Task: estimate the AM05 result for hexagonal SiW (P-6m2).
Answer: mean density of states in a window of roughly ±0.2 eV centred on EF 0.325 states/eV per atom and ⟨vF⟩ 4.885 10⁵ m/s

Q: What does DFT (LDA) give for tetragonal Ru2Ta3Ti (P4/mmm)?
A: The mean density of states in a window of roughly ±0.2 eV centred on EF is 0.720 states/eV per atom.

Q: What does LAK give for cubic Cl6Rb2W (Fm-3m) (on the lattice of Cs2WCl6)?
A: The mean density of states in a window of roughly ±0.2 eV centred on EF is 1.440 states/eV per atom.

Task: estimate the WC result for Ti3W3Al2 (R32).
Answer: mean density of states in a window of roughly ±0.2 eV centred on EF 1.115 states/eV per atom

Task: estimate the DFT-PBEsol result for α-tin (Fd-3m) (+2.25% biaxial strain in the (110) plane).
Answer: mean density of states in a window of roughly ±0.2 eV centred on EF 0.091 states/eV per atom, shear modulus (VRH average) 20.71 GPa, VRH Young's modulus 52.17 GPa, energy relative to the unstrained structure 7.781 meV per atom, mean in-plane stress σ∥ (positive = tensile) 1.708 GPa and νH 0.260
In experiments on unstrained Sn (I41/amd), the Young's modulus is 54.3 GPa (polycrystal, 291 K, cast, static or longitudinal vibrations). In experiments on unstrained Sn (tetragonal, I41/amd), the Poisson's ratio is 0.33 (298 K). In experiments on unstrained Sn (β (tetragonal), I41/amd), the shear modulus is 20.6 GPa.

Task: estimate the DFT-PBE result for body-centered cubic vanadium (+1% biaxial strain in the (001) plane).
Answer: mean density of states in a window of roughly ±0.2 eV centred on EF 1.818 states/eV per atom, ⟨vF⟩ 3.835 10⁵ m/s, direction-averaged Drude plasma frequency 7.969 eV, bare in-plane plasma frequency ωp,ab 7.916 eV, ωp ∥ c 8.074 eV and product of resistivity and electron mean free path, averaged over directions 3.541 10⁻¹⁶ Ω m²
In experiments on unstrained V (Im-3m), the plasma energy is 5.29 eV (from infrared Drude fit, optical), the plasma energy is 4.9 eV (295 K, Drude fit) and the plasma energy is 4.92 eV (from infrared Drude fit, optical).

Task: estimate the DFT-PBE result for hcp hafnium (at 1 GPa).
Answer: mean density of states in a window of roughly ±0.2 eV centred on EF 0.778 states/eV per atom and ⟨vF⟩ 3.594 10⁵ m/s

Task: estimate the LDA (VWN) result for LaPd2 (P6/mmm) (on the lattice of LaCu2).
Answer: mean density of states in a window of roughly ±0.2 eV centred on EF 0.711 states/eV per atom and ⟨vF⟩ 3.724 10⁵ m/s

Q: What does DFT-PBEsol give for rock-salt zirconium nitride (Fm-3m) (+2.4% biaxial strain in the (001) plane)?
A: The mean density of states in a window of roughly ±0.2 eV centred on EF is 0.335 states/eV per atom, the ⟨vF⟩ is 9.991 10⁵ m/s, the direction-averaged Drude plasma frequency is 8.635 eV, the bare in-plane plasma frequency ωp,ab is 8.511 eV, the ωp ∥ c is 8.879 eV and the product of resistivity and electron mean free path, averaged over directions is 6.818 10⁻¹⁶ Ω m².
When ZrN (Fm-3m) is measured, the plasma energy is 7.66 eV (film, 295 K, Drude-Lorentz fit to published optical spectra) and the plasma energy is 7.35 eV (film, 295 K, Drude-Lorentz fit to published optical spectra).

Q: What does DFT-PBE give for fcc aluminum (+2% uniaxial strain along [001])?
A: The mean density of states in a window of roughly ±0.2 eV centred on EF is 0.411 states/eV per atom, the ⟨vF⟩ is 14.50 10⁵ m/s, the direction-averaged Drude plasma frequency is 12.44 eV, the bare in-plane plasma frequency ωp,ab is 12.34 eV, the ωp ∥ c is 12.64 eV and the product of resistivity and electron mean free path, averaged over directions is 5.070 10⁻¹⁶ Ω m².
In the lab, unstrained Al (Fm-3m) shows a plasma energy of 12.5 eV (Drude fit to optical data), a plasma energy of 14.8 eV, a plasma energy of 15.3 eV (Drude fit to optical data) and a product of resistivity and mean free path of 7.6 10⁻¹⁶ Ω m² (single crystal, by Fuchs' model, residual resistivity against thickness).

Task: estimate the WC result for D022 niobium trialuminide (-2% uniaxial strain along [110]).
Answer: mean density of states in a window of roughly ±0.2 eV centred on EF 0.131 states/eV per atom

Task: estimate the DFT-r2SCAN result for theta-TaN (P-6m2) (+1.5% uniaxial strain along [0001]).
Answer: mean density of states in a window of roughly ±0.2 eV centred on EF 0.027 states/eV per atom, energy relative to the unstrained structure 5.976 meV per atom and uniaxial stress (tension positive) 11.77 GPa

Q: What does DFT-PBEsol give for tetragonal BN2Sb (P-4m2) (on the lattice of AlBN2)?
A: The mean density of states in a window of roughly ±0.2 eV centred on EF is 0.362 states/eV per atom and the ⟨vF⟩ is 4.074 10⁵ m/s.

Task: estimate the PW91 result for tetragonal Cu2NiRu (I4/mmm).
Answer: mean density of states in a window of roughly ±0.2 eV centred on EF 1.144 states/eV per atom, ⟨vF⟩ 1.926 10⁵ m/s, spin polarization near the Fermi level -51.05 % and largest on-site spin moment 0.947 μB

Task: estimate the DFT-PBEsol result for tetragonal AlN2P (P-4m2).
Answer: mean density of states in a window of roughly ±0.2 eV centred on EF 0.225 states/eV per atom

Q: What does DFT-r2SCAN give for orthorhombic Al3Cu (Cmmm)?
A: The mean density of states in a window of roughly ±0.2 eV centred on EF is 0.335 states/eV per atom and the ⟨vF⟩ is 10.64 10⁵ m/s.